First-principles data

compound  symmetry  case  functional  remark  computed band-gap energy [eV]  expt.
NaSnAs  P63mc  -  PBEsol+D3  -  0.16  band gap = 0.65 eV (powder, diffuse reflectance)
RbAuS  Cmcm  -  evGW0@PBEsol  -  3.22  -
LaVO4  I41/a  -  HISS  -  5.36  LaVO4 (monoclinic monazite, P21/c): band gap = 3.5 eV (powder)
AlB2N3  P-4m2  under an applied pressure of 3 GPa  DFT-HSE06  -  3.53  -
ScHfZnIn  P4mm  -  DFT-HSE06  -  0.00  -
ordered CdS0.25Se0.75  Pmmm  -  optB86b-vdW  -  0.00  -
SrK2SiS3Se  P1  -  DFT-HSE06  -  3.80  -
Ca3AgGa2  P4/mmm  -  DFT-r2SCAN  -  0.00  -
Cd3Zn3S5Se  P3m1  -  DFT (LDA)  -  0.96  -
ordered GeS0.5Te1.5  Cm  -  r2SCAN+D3(BJ)  -  0.22  -
ZrTaSi  P4/nmm  -  DFT-HSE06  -  0.00  -
Li2TaNbO6  Imm2  -  HISS  -  4.86  -
Cs2PdSe2  Immm  -  DFT-HSE06  -  1.90  -
PdPt3Sn4  Pm  -  DFT (LDA)  -  0.00  -
ordered Mg0.6Hg0.4Se  I-4m2  -  M05  -  2.79  -
Sc2MnNi2Sn  P-3m1  cell parameters taken from Sc2MnRu2Sn  PBEsol+DMFT  -  0.00  -
Mg2OsRuO8  P2  -  r2SCAN+SOC  doubtful  0.00  -
Mo2IrSi3  P4/mmm  +1% biaxial strain in the (110) plane  HSE03  -  0.00  -
VMnGa  I4mm  -  optB88-vdW  -  0.00  -
Ca4PdZn  P4/mmm  -  HSEsol  -  0.00  -
InVO4  P2/c  cell parameters taken from InTaO4  optB88-vdW  -  1.53  -
WO3  P-421m  -1.5% biaxial strain in the (001) plane  WC  -  0.42  unstrained WO3 (phase not stated): band gap = 2.8 eV (orthorhombic)
BaAg2InSn  Imm2  -  DFT-HSE06  -  0.00  -
CsCl2  I4/mmm  -  HLE16  -  2.33  -